First-principles data

rev-vdW-DF2 run on Cs4IBr3 (space group Pm-3m) finished: theoretical band-gap energy = 3.9 eV
HSE06 hybrid DFT run on potassium bromoplatinate (space group I4/m) finished: theoretical band-gap energy = 2.3 eV
r2SCAN meta-GGA run on Zr₆NiTe₂ (space group P-62m) finished: theoretical band-gap energy = 0.0 eV
HSEsol run on K2PtCl6-type rubidium hexachlorohafnate finished: theoretical band-gap energy = 5.4 eV
HSEsol run on TlBaPO₄ (space group Pnma) finished: theoretical band-gap energy = 5.3 eV
HSE06 hybrid DFT run on ZnIn₂SnSb₄ (space group I-42m) finished: theoretical band-gap energy = 0.4 eV
r2SCAN+rVV10 run on YCl3 (space group P63/m) finished: theoretical band-gap energy = 4.5 eV
DFT (PBE) run on Na2MgO2 (space group P-3m1) finished: theoretical band-gap energy = 0.0 eV
DFT (PBE) run on Mn₄B₃C (space group Amm2) finished: theoretical band-gap energy = 0.0 eV
HSE06 hybrid DFT run on niobium oxide triiodide (space group C2) finished: theoretical band-gap energy = 1.5 eV
r2SCAN+U+rVV10 run on RbCoI₄ (space group P-1) finished: theoretical band-gap energy = 0.5 eV
r2SCAN meta-GGA run on Ba₂SiSe₄ (space group P2₁/m) finished: theoretical band-gap energy = 2.9 eV
GW (G0W0 from r2SCAN) run on Nd4N2Se3 (space group C2/c) (remark: 4f levels left out) finished: theoretical band-gap energy = 2.5 eV
HSE06 hybrid DFT run on NaSrSb (space group P-62m) finished: theoretical band-gap energy = 1.6 eV
r2SCAN meta-GGA run on ordered W₁.₅Mo₀.₅B (space group Fmm2) finished: theoretical band-gap energy = 0.0 eV
DFT (PBE) run on CeTa₄B₅ (space group Cmcm) finished: theoretical band-gap energy = 0.0 eV
HSE06 hybrid DFT run on Na₃AgCdOF₄ (space group P4mm) finished: theoretical band-gap energy = 0.6 eV
HSE06 hybrid DFT run on ordered NiSb₀.₅P₁.₅ (space group Pc) finished: theoretical band-gap energy = 1.1 eV
r2SCANh run on Bi₂CoFeO₆ (space group P4mm) finished: theoretical band-gap energy = 2.7 eV
r2SCAN meta-GGA run on HfTaCo₂ (space group Fm-3m), non-spin-polarized finished: theoretical band-gap energy = 0.0 eV
r2SCAN meta-GGA run on BeThN (space group Cmcm) finished: theoretical band-gap energy = 0.0 eV
HSE06 hybrid DFT run on BaPtO3 (space group P63/mmc) finished: theoretical band-gap energy = 3.6 eV
r2SCAN meta-GGA run on Ho5In3 (space group C2/m) (remark: 4f levels left out) finished: theoretical band-gap energy = 0.0 eV
r2SCAN meta-GGA run on KHgSb (space group P6₃/mmc) finished: theoretical band-gap energy = 0.0 eV; vs observed: band gap 0.2 eV (roughly, an indirect gap, at 10 K, by angle-resolved photoemission, on a single crystal)